Computed values

Compound	Symmetry	System	Functional	Remark	Result	experimental value
Mo2NbSi6	Fmmm	wavelength: 2480, thickness: 10	r2SCAN+rVV10	-	chroma C* 4; share of sunlight that a flat surface absorbs 55 %; transmittance of daylight through a film 10 nm thick 21 %; width of the hyperbolic range of photon energy 0.00 eV; contrast of the reflectance between polarisations at 2480 nm 18 points	-
VCs2OCl5	I4mm	-	HSE06	-	theoretical least direct gap 2.14 eV	-
AlLi3Cl6	R3	-	r2SCAN+rVV10	-	magnetic moment 0.00 μB/atom	-
AlIr3La2	R-3m	-	r2SCAN	-	theoretical band gap 0.00 eV	-
SnNaI3	Imm2	-	r2SCAN+rVV10	or more	electron mass in the heaviest direction 50 mₑ	-
Ba4Ra2O	C222	-	PBEsol	-	density 4.39 g/cm³; states at Fermi level 1.27 per eV per atom	-
AlBeCuTe3	I-42d	-	r2SCAN	-	formation energy -0.42 eV/atom	-
TcNaO3	Pm-3m	wavelength: 633, thickness: 20	PBEsol, for the best-conducting or the mean polarisation	-	energy of the lowest plasmon for the best-conducting or the mean polarisation 2.17 eV	-
Al2RuRe8Si3	P4/mmm	-	r2SCAN	-	formation energy -0.32 eV/atom	-
niobium monoselenide	P-6m2	-	r2SCAN+rVV10	-	magnetic moment 0.00 μB/atom	-
vanadium antimonate	Pna21	-	r2SCAN+rVV10	-	density 5.37 g/cm³; cohesive energy 5.30 eV/atom	VSbO4 (P42/mnm): density = 5980 kg/m³
SrNaAsTe3	P1	-	GW (G₀W₀@r2SCAN)	-	theoretical band gap 2.19 eV	-
BiTl3F6	R3	-	HSE06	-	theoretical band gap 4.60 eV	-
hcp aluminum	-	-	r2SCAN	-	volume 16.1 Å³/atom	Al (Fm-3m): volume = 16.41 Å³/atom (diffraction)
Ca2C2AsN3	C2	-	optB86b-vdW	-	formation energy -0.43 eV/atom	-
Zr2I3Cl	Pmn21	-	r2SCAN+rVV10	-	volume 30.2 Å³/atom	-